Calculated properties

According to SevenNet-0+D3(BJ) (machine-learned potential), a S substitutional on O (1-fold site) in bismuth titanium oxide Bi2TiO5 in Cmc2_1 (1 out of 20) has a substitution energy E_sub of 2.5 eV.
According to MACE-MPA-0 (machine-learned potential), a (100)-oriented niobium diarsenide surface in C2/m (12.2 Å thick film) has a surface energy of 1.4 J m⁻².
At the DFT-PBEsol level, a neutral Si monovacancy (site 3 of 5) in Zr2Ti6Si7Ge in Cm (vs. pure elements, 32 atoms/cell) shows a formation energy E_f of 3.0 eV.
According to PET-OMAD-S (machine-learned potential), the (110) facet of Rh-Cu compound Rh5Cu in C2/m (6.8 Å thick film) has a surface energy of 2.6 J m⁻².
At the DFT-PBEsol level, the Mo-Fe compound MoFe4 in P-1 shows a mean atomic volume of 12 A^3/atom.
At the DFT-PBEsol level, the Mo-Al compound MoAl2 in Cmcm shows a bulk modulus K of 156 GPa.
At the DFT-HSE06 level, the (010) surface of Rb2Pd3S4 in Fddd (5.4 Å film) shows a calculated bandgap energy of 0.6 eV.
At the HISS level, the (010) facet of copper niobium oxide CuNbO3 in P-1 (18.0 Å thick film) shows a calculated bandgap energy of 2.7 eV. Measurements on bulk CuNbO3 (C2/m) find a band gap of 2.0 eV (approximate value).
At the DFT-PBEsol level, the palladium nickel telluride Pd2NiTe2 in Ibam shows a calculated bandgap energy of 0.0 eV.
At the r2SCAN+SOC level, the (100) surface of MoIr2 in Pnma (9.5 Å film) (remark: doubtful: it includes the strain energy of another functional's geometry) shows a surface energy of 3.1 J m⁻².
At the vdW-DF2 level, the calcium rhodium germanide CaRh2Ge2 in I4/mmm shows an average DOS within approximately ±0.4 eV of the Fermi level of 0.435 states/eV per atom.
According to DFT-r2SCAN, Ag2Al in P4/nmm has a unit cell dimension a of 2.857 angstrom, a length of lattice vector c of 12.33 angstrom, a density ρ of 8.005 g/cm3, a mean distance to the closest neighbouring atom of 2.831 angstrom and a separation of the closest pair of atoms of 2.818 angstrom. In the lab, Ag2Al (Mg type (hP2), P63/mmc) shows a density of 8.12 g/cm³.
According to PET-OMat-S (machine-learned potential), the (100) surface of Mg7InSn2 in I4/mmm (4.8 Å film) has a surface energy of 0.5 J m⁻².
According to DFT-PBEsol, a Ti substitutional on Sc in scandium monosulphide in P6_3/mmc (1 out of 18) has a substitution energy E_sub of 1.0 eV.
According to r2SCAN+SOC, an As substitutional on Se (site 3 of 6) in niobium tungsten molybdenum selenide NbWMoSe6 in Cm (1 out of 18) (remark: doubtful: it includes the strain energy of another functional's geometry) has a substitution energy E_sub of 1.6 eV.
According to PET-OMat-S (machine-learned potential), a Te substitutional on Se in platinum bismuth selenide Pt3Bi2Se2 in I2_13 (1 out of 8) has a substitution energy E_sub of 0.2 eV.
According to DFT-r2SCAN, the Y-Pd-Zn compound Y3Pd2Zn in P-3m1 has a ΔH_f of -0.7 eV per atom.
According to DFT-r2SCAN, a Cs substitutional on Rb in rubidium potassium cobalt hydride Rb2KCoH6 in Fm-3m (1 out of 8) has a unit cell dimension a of 8.400 angstrom, an average bond length at the dopant site (12 nearest neighbors) of 3.063 angstrom and a change in average atomic volume of 1.454 %.
According to DFT-r2SCAN, a W substitutional on Ta in potassium scandium tantalum oxide K3ScTa2O9 in P-3m1 (doped with 25% tungsten) has a unit cell dimension a of 5.707 angstrom, a length of lattice vector c of 7.010 angstrom, an average bond length at the dopant site (6 nearest neighbors) of 1.930 angstrom and a change in average atomic volume of -1.212 %.
According to HISS, the calcium ruthenium cobalt silicide CaRuCoSi2 in I-4m2 has an average DOS within approximately ±0.4 eV of the Fermi level of 0.337 states/eV per atom.
At the PET-MAD-S 1.6 (machine-learned potential) level, MgBePb2As4 in I-4 shows a ΔH_f of -0.2 eV per atom.
According to DFT-HSE06, a Pb substitutional on P (site 3 of 4) in β-zinc diphosphide in P2_1/c (1 out of 16) has a calculated largest spacing between adjacent energy levels near the Fermi level of 0.590 eV and a calculated electronic gap between occupied and empty levels of 0.000 eV. In the lab, undoped ZnP2 (beta, monoclinic, P21/c) shows a band gap of 1.6 eV (exciton optical spectroscopy).
At the DFT-r2SCAN level, the (001) surface of Sr3SeTe2 in Immm (6.9 Å film) shows an IP of 4.1 eV.
According to r2SCAN+D3(BJ), a Cl substitutional on Se (next to 2 Ta and 1 W) in TaWS3Se in P1 (1 out of 4) has a unit cell dimension a of 3.265 angstrom, a lattice parameter b of 5.671 angstrom, a length of lattice vector c of 12.80 angstrom, an average bond length at the dopant site (3 nearest neighbors) of 2.500 angstrom and a change in average atomic volume of -1.021 %.